Simulation summary

[HSEsol] ZnZr3N(110) slab in Cmcm, slab thickness = 9.5 Å: calculated energy band gap = 0.00 eV
[PET-OMat-S (machine-learned potential)] ZnNi2Y3 in P4/mmm, neutral nickel vacancy, 24-atom host supercell, chemical potentials taken from the elemental phases: formation energy E_f = 1.11 eV
[r2SCAN] Co2FeGe in Pm-3m (remark: doubtful): spin polarization around the Fermi energy = 13.17 %
[PET-MAD-S 1.6 (machine-learned potential)] CuAu3 in P63/mmc: ΔE_mix vs. P63/mmc Cu and P63/mmc Au = -10.89 meV per atom
[r2SCAN] half-Heusler HfIrSb in F-43m: lattice constant a = 6.300 angstrom
[r2SCAN] ordered HgSe0.5Te0.5 in P3m1, bromine substitutional on tellurium (site 1 of 3), site fraction 1/9: substitution energy = -0.32 eV
[rev-vdW-DF2] GeBiSbSe4 in Pm: formation energy referenced to the R3m phases of GeBi2Se4 and GeSb2Se4 = 0.831 meV per atom
[SevenNet-0+D3(BJ) (machine-learned potential)] bismuth telluride in Cm: bulk elastic modulus = 36 GPa; vs lab value: Bi2Te3 (R-3m): bulk modulus 28.1 GPa (powder, equation-of-state fit below 3.2 GPa)
[HSE06] TiSi3C4 in Amm2, vanadium substitutional on titanium, site fraction 1/6: calculated E_gap (HOMO-LUMO) = 1.364 eV, M_tot per cell = 1 Bohr magnetons, highest spin magnetic moment among all atomic sites = 0.848 Bohr magnetons
[PBEsol] W2VCN2 in P-6m2 (remark: without LO-TO splitting): maximum zone-center phonon frequency (no LO-TO splitting) = 728 1/cm
[HSE06] Ti2OF5 in Imm2, S substituting for O, 1 in 4: M_tot per cell = 4 Bohr magnetons, highest spin magnetic moment among all atomic sites = 0.492 Bohr magnetons
[PBEsol] HfGeO4 in I41/a, Pb substituting for Ge, 1 in 4: substitution energy = 3.51 eV
[SCAN+rVV10] ZnCdMgO3 in P63mc: calculated largest energy gap near the Fermi level = 0.926 eV, calculated E_gap (HOMO-LUMO) = 0.926 eV
[r2SCAN] perovskite CoNaF3(100) slab, slab thickness = 8.4 Å (remark: not the ground state): magnetic moment = 0.60 μB per atom
[SevenNet-l3i5+D3(BJ) (machine-learned potential)] AgCuLi10O8 in C2/m: volume = 9.8 A^3/atom
[WC] AlNi2Hf2As in I-42d (remark: doubtful: it includes the strain energy of another functional's geometry): ΔE_f = -0.72 eV/atom